Calculated properties

When a two-dimensional structure of indium monotelluride is calculated with PBE+D3(BJ), the mean in-plane Young's modulus of the sheet is 43.80 N/m. We ran GGA-PBE on Zn2SeTe [R3m] and found that its theoretical band gap is 0.48 eV. Measurements on ZnSe0.5Te0.5 (alloy, F-43m) find a band gap of 2.12 eV. We ran r²SCAN on the cobalt nickel germanide CoNiGe2 [Pmm2] and found that its density of states within about 0.2 eV of the Fermi level is 0.325 states/eV per atom, its mean Fermi velocity is 4.060 10⁵ m/s, its spin polarisation near the Fermi level is -42.16 % and its largest spin moment on one atom is 0.801 μB. We ran HSE06@PBE on tetragonal BiOCl [P4/nmm] and found that its theoretical smallest direct gap is 4.092 eV. When it is measured, the smallest direct gap is 3.5 eV (298 K, optical absorption). When intermetallic Mg3Sc [Pm-3m] is calculated with r2SCAN+rVV10, the bulk modulus is 46 GPa. We ran r²SCAN on the gallium sulfide Ga6S7 [P21/m] and found that its hole mass (harmonic mean over directions) is 1.397 m_e. We ran CHGNet 0.3.0 (machine-learned potential) on Ge3SiO8 [P2] (+4.5% uniaxial strain along [100]) and found that its volume is 9.3 Å³/atom. When Fe2CoNi [P4/mmm] is calculated with GGA-PBE, the net moment is 1.91 μB/atom. We ran PBE+D3(BJ) on the tin copper oxide SnCuO2 [P4mm] and found that its density of states within about 0.2 eV of the Fermi level is 0.380 states/eV per atom and its mean Fermi velocity is 3.596 10⁵ m/s. When LaBMnO5 [P31] is calculated with PBE+U, the largest spin moment on one atom is 3.010 μB. When intermetallic Ho8Gd4Co5Bi [Immm] is calculated with PBE+U, the volume is 24.7 Å³/atom. When LaLuO3 [P3m1] is calculated with HSE, the theoretical band gap is 5.71 eV. As measured, LaLuO3 (Pnma) has an optical gap of 5.6 eV (at an unstated temperature, on a single crystal). When D022 Ni3V is calculated with GGA-PBEsol, the density is 8.758 g/cm³, the mean distance to the nearest neighbour is 2.461 Å, the lattice constant a is 3.480 Å, the lattice constant c is 7.110 Å and the mean distance from the V site to its 12 nearest neighbours is 2.478 Å. Experiment gives it a = 3.55 Å (TiAl3 type (DO22)). We ran GGA-PBEsol on a two-dimensional structure of PtSSe (ε_biax = -2% in plane) and found that its mean distance to the nearest neighbour is 2.414 Å, its height between the outermost atoms is 2.612 Å, its shortest distance from Pt to its first shell of neighbours is 2.388 Å and its longest distance from Pt to its first shell of neighbours is 2.466 Å. We ran GGA-PBE on In5Ga3O12 [P1] and found that its mean electron mass is 0.14 m_e. We ran GGA-PBE on rutile-type ferrous fluoride (+1% (001) biaxial strain) (remark: doubtful: it relaxed to a cell whose proportions differ from the given one's by over 8%) and found that its net moment is 0.00 μB/atom. Experiment gives FeF2 (amorphous) a saturation moment per atom of 1.3 μB (film, approximate; saturated at high field, below 21 K, magnetization). We ran r2SCAN+rVV10 on the zinc phosphide Zn4P3 [R-3m] and found that its density of states within about 0.2 eV of the Fermi level is 0.439 states/eV per atom. When the copper gold antimonide CuAu2Sb2 [I4/mmm] (constrained to the LiAu2Sb2 lattice) is calculated with GGA-PBE, the density of states within about 0.2 eV of the Fermi level is 0.467 states/eV per atom. When Mo4SSe7 [P3m1] (+1% (0001) biaxial strain) is calculated with PBE+D3(BJ) (remark: doubtful), the mean electron mass is 0.71 m_e. We ran WC on NiAs-type molybdenum mononitride [P63/mmc] (+1.5% (0001) biaxial strain) and found that its density of states within about 0.2 eV of the Fermi level is 0.463 states/eV per atom and its mean Fermi velocity is 6.883 10⁵ m/s. We ran r²SCAN on intermetallic AgZn [Pm-3m] (constrained to the MnZn lattice) (remark: without LO-TO splitting) and found that its top optical phonon is 188 cm-1. When NaCl-type indium(III) antimonide is calculated with GGA-PBEsol, the volume is 27.4 Å³/atom. In experiments on InSb (F-43m), the volume is 34.12 Å³/atom (diffraction). We ran PW91 on Al2InPAs2 [I-4m2] (at 2 GPa) and found that its volume is 23.6 Å³/atom. When WMoIr2Co4 [Amm2] (+3.6% shear strain between [001] and [100]) is calculated with GGA-PBEsol, the density of states within about 0.2 eV of the Fermi level is 0.793 states/eV per atom, the spin polarisation near the Fermi level is 7.43 %, the largest spin moment on one atom is 0.530 μB, the energy relative to the unstrained cell is 6.524 meV/atom and the shear stress is 4.684 GPa. When SnO2 [P3221] is calculated with GGA-PBE, the volume is 18.4 Å³/atom. When SnO2 (P42/mnm) is measured, the volume is 11.92 Å³/atom (diffraction). When the erbium vanadium carbide ErVC2 [R-3m] is calculated with SevenNet-0 (machine-learned potential), the shear modulus (Hill average) is 84.55 GPa, the Young's modulus (Hill average) is 221.4 GPa, the elastic constant C11 is 293.5 GPa, the elastic constant C12 is 117.2 GPa, the elastic constant C13 is 145.0 GPa and the elastic constant C33 is 356.6 GPa. When the aluminum gallium arsenide Al3GaAs4 [P-43m] (+3% (111) biaxial strain) is calculated with r²SCAN, the mean electron mass is 0.15 m_e. We ran PET-OMAD-S (machine-learned potential) on Li2SbNbO6 [R-3] (remark: without LO-TO splitting) and found that its top optical phonon is 817 cm-1. When HfNb3O8 [Immm] (at 3 GPa) is calculated with GGA-PBE, the density of states within about 0.4 eV of the Fermi level is 0.542 states/eV per atom. We ran GGA-PBEsol on AlGaIn2S5O [Cm] (-3.6% uniaxial strain parallel to [010]) (remark: doubtful) and found that its hole mass (harmonic mean over directions) is 0.593 m_e. When the scandium indium nitride ScInN2 [P4/mmm] is calculated with PET-OMat-S (machine-learned potential), the elastic constant C44 is 121.2 GPa, the Poisson's ratio (Hill average) is 0.240, the longitudinal speed of sound in a polycrystal is 7.173 km/s, the transverse speed of sound in a polycrystal is 4.193 km/s and the elastic Debye temperature is 599.3 K. When the scandium indium nitride Sc3InN4 [C2/m] (+2% (001) biaxial strain) is calculated with LDA, the volume is 11.6 Å³/atom.